DFT results

## cubic NiTi₂(111) slab (Fm-3m, no. 225), t_film = 10.1 Å
MACE-MPA-0 (machine-learned potential) results
surface energy γ: 1.4 J/m²

## monoclinic InN₃ScY(100) slab (C2/m, no. 12), t_film = 14.7 Å
DFT (PBEsol) results
surface energy γ: 2.4 J/m²

## rhombohedral AsCdGeP(11-20) slab (R3m, no. 160), t_film = 8.1 Å
DFT (PBEsol) results
average nearest-neighbour interatomic distance: 2.407 Å
slab thickness d between the centres of the outermost atoms: 7.415 Å
min. internuclear distance: 2.335 Å

## tetragonal LaP₂Ru₂(101) slab (I4/mmm, no. 139), t_film = 3.8 Å
PBE+rVV10L results
average DOS within approximately ±0.2 eV of the Fermi level: 1.046 states/eV per atom

## shandite-type Pb₂Pd₃S₂, neutral Pb vacancy (8-fold site), pure-element reservoirs, 28-atom supercell
DFT (PBEsol) results
formation energy E_f: 1.9 eV

## hcp palladium(0001) slab, t_film = 6.8 Å
DFT-LDA results
WF: 5.8 eV
expt.: Pd (Fm-3m): work function 5.12 eV (given as minus the chemical potential of the bulk metal)

## 2H-MoSSe, neutral Se antisite on the S site, 24-atom supercell at +1.5% (0001) epitaxial strain
PBE+D3(BJ) results
average displacement of first-nearest-neighbor atoms away from the defect site: 0.028 Å
maximum host-atom displacement: 0.029 Å

## cubic barium stannate, substitutional K impurity at the Ba site, substituted fraction x = 1/8
DFT (PBEsol) results
remark: doubtful: it includes the strain energy of another functional's geometry
substitution energy: 4.3 eV

## tetragonal ordered Sn₀.₂₅Si₀.₂₅Ge₀.₅(110) slab (I-42d, no. 122), H-capped slab of thickness 4.2 Å
HSE06@PBE results
electron affinity χ: 2.7 eV

## orthorhombic AlInN₃Sc (Imm2, no. 44)
DFT (PBEsol) results
unit-cell edge length a: 3.101 Å
unit-cell parameter b: 4.472 Å
cell parameter along the c axis: 9.309 Å
crystal density: 5.886 g/cm3
average nearest-neighbour interatomic distance: 2.123 Å
min. internuclear distance: 2.055 Å

## CdZnSe2 (P3m1)
DFT (PBE) results
atomic volume: 27 Å^3/atom

## monoclinic Al₅Ni₃ (C2/m, no. 12), neutral Al vacancy (next to 7 Al and 5 Ni), calculated in a cell of 32 atoms
DFT (PBEsol) results
average DOS within approximately ±0.4 eV of the Fermi level: 0.425 states/eV per atom

## tetragonal Al₅CuMoW (P4/mmm, no. 123), neutral Cu vacancy, pure-element reservoirs, 32-atom supercell
DFT (PBE) results
remark: doubtful: it includes the strain energy of another functional's geometry
formation energy E_f: 1.3 eV

## rhombohedral CoPtSi₄(11-20) slab (R-3m, no. 166), t_film = 7.8 Å
MACE-MPA-0 (machine-learned potential) results
surface energy γ: 1.4 J/m²

## monoclinic ordered Zr₀.₅Ti₀.₅O₂ (P2₁, no. 4)
DFT (PBEsol) results
unit-cell edge length a: 4.954 Å
unit-cell parameter b: 5.055 Å
cell parameter along the c axis: 5.124 Å
crystal density: 5.325 g/cm3
average nearest-neighbour interatomic distance: 1.984 Å
β angle of the conventional unit cell: 99.29 deg
expt.: Zr0.5Ti0.5O2 (orthorhombic, Pbcn): density 5.15 g/cm³ (theoretical density from unit cell)

## cubic sodium sulphide(111) slab, t_film = 15.1 Å
LAK results
VBM depth below vacuum: 4.3 eV

## monoclinic ordered InSe₀.₅S₀.₅ (Cm, no. 8), 2D form, 1 ML
PBE+D3(BJ) results
cleaving energy: 0.3 J/m²

## rhombohedral LaY (R3m, no. 160)
r2SCAN meta-GGA results
atomic volume: 35 Å^3/atom

## tetragonal ordered Sc₀.₇₅In₀.₂₅N(100) slab (I4/mmm, no. 139), t_film = 9.0 Å
r2SCAN meta-GGA results
VBM depth below vacuum: 4.1 eV

## CsTlClI (P4mm), (110) surface, 7.0 Å film
HSE06@PBE results
calculated smallest direct gap: 4.029 eV

## alpha-silicon nitride (P31c, no. 159), substitutional C impurity at the N site (site 2 of 4), substituted fraction x = 1/16
DFT (PBE) results
unit-cell edge length a: 7.923 Å
cell parameter along the c axis: 5.615 Å
average distance from the dopant site to its 3 nearest neighbors: 1.825 Å
lattice volume change on a per-atom basis: 1.144 %

## cubic ordered Ba₀.₂₅Sr₀.₇₅S (Pm-3m, no. 221)
DFT (PBE) results
hole effective mass m_h* harmonically averaged over directions: 0.545 m_0
G_Hill: 29.80 GPa
VRH Young's modulus: 73.66 GPa
highest Γ-point phonon frequency of the simulation cell: 221.8 cm^-1
excess enthalpy over a mechanical mixture of Fm-3m SrS and Fm-3m BaS: 29.03 meV atom⁻¹
Poisson's ratio (Hill): 0.236

## rhombohedral Al₂C₃Zr₅ (R-3m, no. 166), substitutional N impurity at the C site (site 1 of 2), substituted fraction x = 1/9
r2SCAN meta-GGA results
unit-cell edge length a: 3.322 Å
cell parameter along the c axis: 51.62 Å
average distance from the dopant site to its 6 nearest neighbors: 2.309 Å
lattice volume change on a per-atom basis: -0.676 %

## monoclinic HfSe₄V (P2/m, no. 10), 2D form, 1 ML
PBE+D3(BJ) results
magnetization M: 0.2 μB per atom

## orthorhombic dicobalt carbide (Co₂C) (Pnnm, no. 58), (100) slab, t_film = 4.3 Å
DFT-LDA results
magnetization M: 0.4 μB per atom

## SnSb2Te4 (R-3m), sheet, 2 layers
optB88-vdW results
VBM depth below vacuum: 5.0 eV

## ZnCl2 (R-3m), sheet, 2 layers
PBE+D3(BJ) results
cleaving energy: 0.2 J/m²

## NbWSe4 (P-6m2), neutral W vacancy, 24-atom cell, from the pure elements
optB88-vdW results
remark: doubtful: it includes the strain energy of another functional's geometry
formation energy E_f: 4.2 eV

## rhombohedral ordered Hf₀.₅Zr₀.₅C (R-3m, no. 166)
DFT (PBEsol) results
atomic volume: 12 Å^3/atom

## orthorhombic cadmium diphosphide (CdP₂) (Pna2₁, no. 33), neutral P self-interstitial, calculated in a cell of 24 atoms
HSE06+D3(BJ) results
remark: doubtful
calculated widest DOS gap near the Fermi level E_F: 0.770 eV
total magnetization of the cell: 0.000 μ_B
highest spin moment of any atom: 0.000 μ_B
expt.: undoped CdP2 (P43212): band gap 2.06 eV (single crystal, 300 K)

## Ta2NbN3 (P-6), S substituting for N, 1 in 18
DFT (PBE) results
substitution energy: 3.3 eV

## cubic Al₄CdMgS₈ (F-43m, no. 216)
LAK results
remark: doubtful: it includes the strain energy of another functional's geometry
E_f: -1.3 eV/atom